Simulation summary

Within HSE06, ordered Hg0.25Zn0.75Te (space group Pmm2) is found to have a computed electronic band gap of 1.44 eV.

HfPbO4 (space group Cmmm) was studied in r2SCAN, where its computed electronic band gap equals 1.41 eV.

rhombohedral barium titanate (-0.8% biaxial strain in the (11-20) plane) was studied in HISS, where its computed electronic band gap equals 4.55 eV. Measurements on unstrained BaTiO3 (tetragonal, P4mm) find a band gap of 3.26 eV (298 K).

Within LDA, YZr2Ni2 (space group I4/mmm) is found to have a computed electronic band gap of 0.00 eV.

InHCl (space group I4/mmm) was studied in HSE06, where its computed electronic band gap equals 3.56 eV.

Ir2PtNi (space group I-4m2) (-0.75% biaxial strain in the (001) plane) was studied in HSE06, where its computed electronic band gap equals 0.00 eV.

Within r²SCAN+rVV10, BeCu2Cl4 (space group I-42m) (at 4 GPa) is found to have a computed electronic band gap of 2.84 eV.

Ba4AsCl5 (space group Immm) was studied in vdW-DF-C09, where its computed electronic band gap equals 1.68 eV.

Within HSE06, K2Sn2TeSe5 (space group P1) is found to have a computed electronic band gap of 1.86 eV.

Within TM, Cu2CdSiSe4 (space group Pmn21) (+3% uniaxial strain along [010]) is found to have a computed electronic band gap of 0.56 eV.

Within HSE06, Rb2AcBiS4 (space group P2/m) (at 4 GPa) is found to have a computed electronic band gap of 2.67 eV.

high-pressure clinoenstatite (magnesium metasilicate) (-1.5% biaxial strain in the (001) plane) was studied in HSE06, where its computed electronic band gap equals 6.70 eV. Measurements on unstrained MgSiO3 (enstatite, Pbca) find a band gap of 8.8 eV (300 K, normal-incidence specular reflectance).

Within HSE06, CuCNSe (space group R3m) is found to have a computed electronic band gap of 3.14 eV.

VCo3Al2 (space group P4/mmm) (+1.2% uniaxial strain along [001]) was studied in HISS, where its computed electronic band gap equals 0.00 eV.

Within rev-vdW-DF2, NbTi2Mo (space group Fm-3m) is found to have a computed electronic band gap of 0.00 eV.

Within r²SCAN+SOC, Ta2ZrMoP4 (space group P3m1) is found to have a computed electronic band gap of 0.00 eV.

Within HSE06, CaMoO4 (calcium molybdate) (space group P4/nbm) is found to have a computed electronic band gap of 4.36 eV. When CaMoO4 (I41/a) is measured, the band gap is 3.87 eV (powder, optical band gap).

Cd3Ga3As3SeS2 (space group Cm) (on the lattice of Cd3Ga3Sb3SeS2) was studied in LDA, where its computed electronic band gap equals 0.00 eV.

CuAu-ordered Al0.5Ga0.5N was studied in PBE0, where its computed electronic band gap equals 4.87 eV.

Hf2S (dihafnium sulfide) (space group P-3m1) was studied in HSE06, where its computed electronic band gap equals 0.00 eV.

Within HSE06, AuPd2Al4 (space group Cmmm) is found to have a computed electronic band gap of 0.00 eV.

NaAg3ZrS4 (space group P-43m) was studied in RS-DDH+SOC, where its computed electronic band gap equals 2.82 eV.

HfTiSi (space group Fmmm) was studied in PBEsol, where its computed electronic band gap equals 0.00 eV.

Within HSE06, GaAl2B2N5 (space group Imm2) is found to have a computed electronic band gap of 3.82 eV.